Calculated properties

Within r2SCAN meta-GGA, the (310) surface of TaNb3Mn8AlSn3 (Pm-3m) is found to have a surface energy of 1.7 J/m².

Within LAK, KSb (P21/c, No. 14) is found to have a volume of 40 Å³ per atom. Measurements on it find a volume of 37.95 Å³/atom (diffraction).

CrMnIr4 (Pmmn, No. 59) was studied in DFT (PBEsol), where its bulk modulus equals 309 GPa.

Within r2SCAN meta-GGA, Co3WN5 (P63mc, No. 186) is found to have a volume of 9 Å³ per atom.

cubic antiperovskite Ba3SnO was studied in r2SCAN+rVV10, where its bulk modulus equals 43 GPa.

Cs2LaF5 (Pnma, No. 62) was studied in PBE0, where its calculated least direct gap equals 8.65 eV, its density equals 4.10 g/cm³ and its energy above competing phases equals 39 meV/atom.

Within r2SCAN meta-GGA, the (011) surface of Na2Se2O7 (Pnma) is found to have a surface energy of 0.2 J/m².

Within r2SCAN meta-GGA, Fe2PdSn (P3m1, No. 156) (remark: the magnetic order is undecided) is found to have a net moment of 0.0 μB per atom.

The (30-31) surface of MnFe6Ga (P-6m2) was studied in r2SCAN meta-GGA, where its surface energy equals 2.0 J/m².

Within r2SCAN+rVV10, MoNi3As3 (Pmm2) is found to have an energy of formation of -0.3 eV per atom.

Within r2SCAN+rVV10, Mo3PN4 (Cm, No. 8) is found to have a volume of 11 Å³ per atom.

Within DFT (PBEsol), Cr3Th4N8 (I4/mmm, No. 139) is found to have a density of 10.49 g/cm³, an energy above competing phases of -7 meV/atom and a states at Fermi level of 0.39 per eV per atom.

Within r2SCAN meta-GGA, SrAlSbO4 (P21/c) is found to have an energy of formation of -2.5 eV per atom.

Within r2SCAN+rVV10, Nb2Se5 (P21/m) is found to have a volume of 22 Å³ per atom.

NbCoB (Pmma, No. 51) was studied in r2SCAN meta-GGA (remark: the magnetic order is undecided), where its largest atomic moment equals 1.31 μB, its magnetisation equals 0.00 T, its size of the spin polarisation at Fermi level equals 0.00 % and its lead of parallel spins over the best other order equals -1 meV per magnetic atom.

Within r2SCAN meta-GGA, Be3In2O4 (P42/nnm, No. 134) is found to have a net moment of 0.0 μB per atom.